Compound; Symmetry; Case; Functional; Remark; Result; experiment
ordered Pb2Si0.5Ge2.5; Cm; keeping the Sn4SiGe5 lattice; r2SCAN meta-GGA; without LO-TO splitting; highest Γ-point phonon frequency 382 1/cm; -
ordered MgS0.25Te0.75; P3m1; -; PET-OMat-S (machine-learned potential); without LO-TO splitting; highest Γ-point phonon frequency 354 1/cm; -
MgNbN2; R-3m; -; TM; -; N(E) within ~0.4 eV of E_F 0.343 states/eV per atom; -
Ti2SiGe; Amm2; -; GGA-PBEsol; -; "Poisson's ratio (Voigt–Reuss–Hill average) 0.255; longitudinal wave velocity of the polycrystalline aggregate 6.936 km/s; transverse acoustic velocity v_T in polycrystalline form 3.977 km/s; Debye temperature from elastic wave velocities 532.8 K"; -
Ta2MoWS8; P1; -; optB88-vdW; doubtful: it includes the strain energy of another functional's geometry; alloy formation enthalpy from the Cm parent compounds TaWS4 and TaMoS4 -1.008 meV per atom; -
SrAl2SnO6; R3; -; mBJ; -; computed bandgap energy 4.02 eV; -
SrRuRhSi2; I-4m2; -; GGA-PBEsol; -; enthalpy of formation -0.84 eV per atom; -
MgSO4; I-4; uniaxial strain ε = -0.5% along [001]; B1WC; -; average volume per atom 17.6 Å³ per atom; unstrained MgSO4 (Pnma): volume 11.30 Å³/atom (4 K, diffraction)
ZrGeO4; Cmmm; -2.25% equibiaxial strain in (010); GGA-PBEsol; -; "strain-induced change in total energy 24.68 meV per atom; average in-plane stress (tensile positive) -16.48 GPa"; -
CaCu2O3; Cmmm; -; HSE12; -; computed bandgap energy 0.00 eV; -
SrPdIn; C2/m; -; r2SCAN meta-GGA; -; electron-phonon resistivity at 300 K 29.0 μΩ cm; -
BeZnGe2As4; I-4; under +4.5% shear between [100] and [001]; HSE06 hybrid DFT; -; "mean nearest-neighbor separation 2.329 angstrom; shortest center-to-vertex distance in the As coordination polyhedron 2.250 angstrom; d_max from As to its first coordination shell 2.468 angstrom"; -
orthorhombic CsPbBr3; -; uniaxial strain ε = +1.6% along [010]; DD-r2SCANH; -; computed bandgap energy 4.69 eV; -
Ir2RhCo2; Cmcm; -; optB88-vdW; -; magnetization M 0.36 μ_B/atom; -
NiSiO3; R-3; -; r2SCAN+rVV10; -; largest local magnetic moment (spin contribution) 1.679 μB; -
Ti2Pt2PbSi; P-4m2; -; GGA-PBEsol; doubtful; "orientationally averaged electronic relative permittivity ε_r,∞ 21.07; polarization-averaged long-wavelength refractive index 4.590"; -
HfO2; Pca21; +1% uniaxial strain along [100]; PET-OMAD-S (machine-learned potential); -; "average lattice thermal conductivity at 300 K 9.709 W m-1 K-1; directionally averaged lattice thermal conductivity at 300 K without isotope scattering 9.738 W m-1 K-1"; unstrained HfO2 (phase not stated): thermal conductivity 1.14 W/(m K) (298 to 698 K)
alpha-Ti; P63/mmc; -; AM05; -; "basal-plane ρλ 12.41 10⁻¹⁶ Ω m²; c-axis resistivity–mean free path product 9.765 10⁻¹⁶ Ω m²"; -
CoSiN2; P63/mmc; keeping the CoCN2 lattice; GGA-PBEsol; -; minimum optical phonon frequency ω_min at the Γ point (imaginary modes negative) -247.7 1/cm; -
BeCdSnSiP4; I-4; -; r2SCAN meta-GGA; -; "lattice parameter a 5.468 angstrom; unit-cell edge length c 11.10 angstrom; calculated density 3.923 g/cm3; mean nearest-neighbor separation 2.316 angstrom"; -
K2NaTaO8; I-42m; -; r2SCAN meta-GGA; -; "minimum optical phonon frequency ω_min at the Γ point (imaginary modes negative) 53.85 1/cm; orientationally averaged electronic relative permittivity ε_r,∞ 2.652; polarization-averaged long-wavelength refractive index 1.629; birefringence Δn (n_e − n_o) 0.014"; -
LiHfPtTl; F-43m; -; WC; -; direction-averaged hole mass m_h (harmonic mean) 0.502 m₀; -
TiNi2; Cmcm; uniaxial strain ε = +2% along [010]; WC; -; computed bandgap energy 0.00 eV; -
LiMgAs; F-43m; -; DFT-LDA; doubtful: it includes the strain energy of another functional's geometry; enthalpy of formation -0.78 eV per atom; -
Ag3O; P-31m; -; GGA-PBEsol; -; average volume per atom 14.8 Å³ per atom; volume 15.16 Å³/atom (diffraction)
NiAu4Li; P4/mmm; -; r2SCAN+rVV10; -; N(E) within ~0.2 eV of E_F 0.476 states/eV per atom; -
CdAlSbTe; Cm; -; HSE06 hybrid DFT; -; "lattice parameter a 7.728 angstrom; b-axis lattice constant 4.462 angstrom; unit-cell edge length c 7.854 angstrom; calculated density 5.048 g/cm3; mean nearest-neighbor separation 2.700 angstrom; average nearest-neighbor distance around Al (CN = 4) 2.688 angstrom"; -
IrRhIn2; P4/mmm; -; PBEsol+DMFT; -; computed bandgap energy 0.00 eV; -
Na2HgSnSe3S; P1; -; r2SCAN meta-GGA; -; electron effective mass m* 0.26 m₀; -
TlGaCl5F; P1; -; r2SCAN+D3(BJ)-ATM; doubtful; direction-averaged hole mass m_h (harmonic mean) 2.224 m₀; -
ordered CdS0.4Se0.4Te0.2; Imm2; -; M08-SO; -; computed bandgap energy 2.79 eV; -
SrZnP; C2/m; -; GGA-PBEsol; -; minimum optical phonon frequency ω_min at the Γ point (imaginary modes negative) 102.4 1/cm; -